First-principles data

rhombohedral Y2OH4 [R-3m, rhombohedral] was studied in HSE, where its calculated E_gap equals 1.79 eV.

Within HSEsol, hexagonal Al3Ir2Y [P6/mmm, hexagonal] is found to have a calculated E_gap of 0.00 eV.

Within HSE, tetragonal AlY2CaO [P4/mmm, tetragonal] is found to have a calculated E_gap of 0.00 eV.

trigonal In2NiZr3 [P-3m1, trigonal] was studied in GGA-PBEsol, where its calculated E_gap equals 0.00 eV.

tetragonal ordered Mg0.5Zn0.5BeSe2 [P-42m, tetragonal] was studied in GGA-PBEsol, where its calculated E_gap equals 2.39 eV.

trigonal ordered Ga2.5Al0.5As2Bi [P3m1, trigonal] was studied in CAM-B3LYP+SOC (remark: doubtful: the cell isn't fully relaxed), where its calculated E_gap equals 1.15 eV.

trigonal ZnAsSe [P-3m1, trigonal] was studied in r²SCAN, where its calculated E_gap equals 0.00 eV.

CaLa2SnN [P4/mmm] was studied in HSE, where its calculated E_gap equals 0.00 eV.

Within HSE, tetragonal ordered In0.5Al0.5Pb [P4/mmm, tetragonal] (remark: doubtful: it relaxed to a cell whose proportions differ from the given one's by over 8%) is found to have a calculated E_gap of 0.00 eV.

Within HSE, trigonal PbRb2Cl6 [P-3m1, trigonal] is found to have a calculated E_gap of 2.64 eV.

Within GGA-PBEsol, rhombohedral PtGe [R-3m, rhombohedral] is found to have a calculated E_gap of 0.00 eV. In experiments on PtGe (Pnma), the band gap is 0 eV (a metal, no gap).

hexagonal ordered ScTe0.5Se0.5 [P-6m2, hexagonal] (+4.5% uniaxial deformation along [0001]) was studied in HSEsol, where its calculated E_gap equals 0.00 eV.

Within HISS, tetragonal WZn2CuAs4 [I-42m, tetragonal] is found to have a calculated E_gap of 0.00 eV.

Within PBEsol+D3(BJ), trigonal La3N2S [P-3m1, trigonal] is found to have a calculated E_gap of 0.00 eV.

trigonal Rh2SrP2 [P3221, trigonal] was studied in PBEsol+U (remark: doubtful: the gap is so narrow that the bands may be crossed or inverted), where its calculated E_gap equals 0.14 eV.

Within HSE, Na2HgS2 [I4/mmm] is found to have a calculated E_gap of 2.61 eV.

Within HSEsol, TaIr4Al5 [P4/mmm] is found to have a calculated E_gap of 0.00 eV.

Within r2SCAN+D4, trigonal ordered In0.25Ga0.75Se0.875S0.125 [P3m1, trigonal] (+1% (0001) biaxial strain, out-of-plane dimension fixed) is found to have a calculated E_gap of 1.00 eV.

Co3NiCu8 [P-3m1] was studied in WC, where its calculated E_gap equals 0.00 eV.

cubic Zn3BeTe4 [P-43m, cubic] ((001) in-plane biaxial strain of +1.5%) was studied in HSE, where its calculated E_gap equals 2.55 eV.

Within HSE, tetragonal Sc2Y2CAs2 [I4/mmm, tetragonal] is found to have a calculated E_gap of 0.00 eV.

Within evGW0@r2SCAN, tetragonal SrO [P42/mnm, tetragonal] is found to have a calculated E_gap of 3.92 eV. In the lab, SrO (Fm-3m) shows a band gap of 5.8 eV.

AuAgCl6 [R-3] (-1.5% biaxial strain in the (0001) plane) was studied in DD-PBE0 (remark: doubtful: the step to a band edge, which was taken from another method's bands, may not hold here), where its calculated E_gap equals 1.30 eV.

orthorhombic Zn2SrO3 [Immm, orthorhombic] ((001) in-plane biaxial strain of -3%) was studied in RS-DDH, where its calculated E_gap equals 3.32 eV.